{"compound": "LiVO3", "space_group": "Pbcn, no. 60", "method": "r2SCAN", "net magnetic moment μ [Bohr magnetons per atom]": 0.0}
{"compound": "β-PtI2", "method": "r2SCAN+rVV10", "r2SCAN phonon thermal conductivity in the a direction at room temperature from Boltzmann transport theory [W/(m K)]": 0.93, "phonon thermal conductivity along b at room temperature from r²SCAN Boltzmann transport calculations [W/(m K)]": 1.42, "c-axis phonon thermal conductivity κ_ph at room temperature (Boltzmann transport equation, r²SCAN meta-GGA) [W/(m K)]": 1.99, "cutoff MFP giving half of the total lattice thermal conductivity at room temperature by the BTE with the r2SCAN meta-GGA [nm]": 28.3, "average LTC at room temperature excluding isotope scattering, from r2SCAN Boltzmann transport calculations [W/(m K)]": 1.43, "Γ_4ph/Γ_total of heat-carrying phonons at room temperature (r2SCAN, BTE) [%]": 9.7}
{"compound": "Mg3GeSe4", "space_group": "Cmmm, no. 65", "method": "r2SCAN", "shear modulus [GPa]": 43, "Young's modulus E [GPa]": 105}
{"compound": "NaZnMoO4(OH)", "space_group": "Pnma, no. 62", "method": "r2SCAN+rVV10", "shear modulus [GPa]": 24, "Young's modulus E [GPa]": 65}
{"compound": "Ga", "space_group": "P42/mnm", "observed": "Ga (Cmcm): volume 18.68 Å³/atom (257 K, diffraction)", "method": "r2SCAN", "atomic volume [Å3/atom]": 22}
{"compound": "Ba3Sr2Co2N4", "space_group": "P21/c", "method": "HSE06", "calculated direct gap E_g^dir [eV]": 0.99}
{"compound": "Tl2MgNiAl10F36", "space_group": "P-1, no. 2", "method": "r2SCAN", "remark": "the magnetic order is undecided", "maximum on-site magnetic moment [μB]": 1.73, "volume magnetization μ_0M [T]": 0.04, "energy advantage of parallel spin alignment over the best alternative arrangement [meV per magnetic atom]": 0.0}
{"compound": "CdTiO3", "space_group": "R3c, no. 161", "method": "TASK", "calculated energy difference ΔE_g between the smallest direct and fundamental band gaps in TASK [eV]": 0.00}
{"compound": "PtSnSe", "space_group": "R3, no. 146", "method": "r2SCAN+rVV10", "shear modulus [GPa]": 63, "Young's modulus E [GPa]": 162}
{"compound": "Nb2ON2F", "space_group": "P-1", "method": "r2SCAN, for the best-conducting or the mean polarisation", "remark": "above a zero of ε1 at 1.33 eV that is too damped to count", "lowest plasmon energy ħω_p (highest-conductivity or averaged polarization) [eV]": 13.94}
{"compound": "NF3", "space_group": "I-43m, no. 217", "method": "rev-vdW-DF2", "crystallographic density D_x [g cm⁻³]": 1.61, "formation energy with respect to competing phases [meV per atom]": 10}
{"compound": "Na2SeS4", "space_group": "Pnma, no. 62", "method": "r2SCAN", "crystallographic density D_x [g cm⁻³]": 2.46, "formation energy with respect to competing phases [meV per atom]": 37, "atomization energy per atom [eV per atom]": 2.93}
{"compound": "Ta10Ga5GeC2", "space_group": "P1, no. 1", "method": "r2SCAN", "crystallographic density D_x [g cm⁻³]": 13.46, "formation energy with respect to competing phases [meV per atom]": 213, "atomization energy per atom [eV per atom]": 6.53, "density of states at the Fermi energy [per eV per atom]": 0.44}
{"compound": "Na2TaWO6", "space_group": "R32, no. 155", "method": "r2SCAN", "room-temperature resistivity [uOhm cm]": 25}
{"compound": "La10Se9S10", "space_group": "P-4, no. 81", "method": "r2SCAN", "heat of formation [eV per atom]": -2.2}
{"compound": "BiCd2SbI4", "space_group": "P2/m, no. 10", "system": "temperature: 300", "method": "derived from AMSET without the carriers' screening of phonons (r2SCAN's bands fitted to HSE06's, with spin-orbit coupling), and from the phonons' Boltzmann equation (r2SCAN+rVV10)", "peak n-type ZT at 600 K with the lattice thermal conductivity scaled from 300 K": 0.7}
{"compound": "TiMoTeSeS2", "space_group": "P-3m1, no. 164", "system": "temperature: 300, bands: hse06", "method": "Boltzmann transport with scattering in proportion to the density of states (r2SCAN's bands fitted to HSE06's, with spin-orbit coupling)", "Seebeck coefficient S at room temperature and zero doping for a scattering rate proportional to the density of states [μV K⁻¹]": -7}
{"compound": "NiGe3P4", "space_group": "I-42m, no. 121", "method": "r2SCAN", "atomic volume [Å3/atom]": 19}
{"compound": "Al2GeO5", "space_group": "Pnnm, no. 58", "method": "r2SCAN", "calculated direct gap E_g^dir [eV]": 4.52}
{"compound": "InS9", "space_group": "R-3, no. 148", "system": "gap: HSE06, wavelength: 589, thickness: 500", "method": "an independent-particle absorption spectrum (r2SCAN, shifted to HSE06's gap)", "calculated offset of the absorption edge above E_g [eV]": 0.26, "refractive index at 589 nm": 2.89, "birefringence (λ = 589 nm)": 0.228}
{"compound": "fluorite-type CuAl2", "space_group": "Fm-3m, no. 225", "observed": "CuAl2 (body-centered tetragonal, I4/mcm): resistivity 8 μΩ cm", "method": "PBEsol", "room-temperature resistivity [uOhm cm]": 4}
{"compound": "Y2ThRu2", "space_group": "C2/c, no. 15", "method": "r2SCAN", "atomic volume [Å3/atom]": 24}
{"compound": "Ca2VO4", "space_group": "Pbam, no. 55", "method": "r2SCAN+U", "remark": "the magnetic order is undecided", "net magnetic moment μ [Bohr magnetons per atom]": 0.1}
{"compound": "Li2Ag4PbBr8", "space_group": "P-3m1, no. 164", "method": "r2SCAN+rVV10", "heat of formation [eV per atom]": -0.9}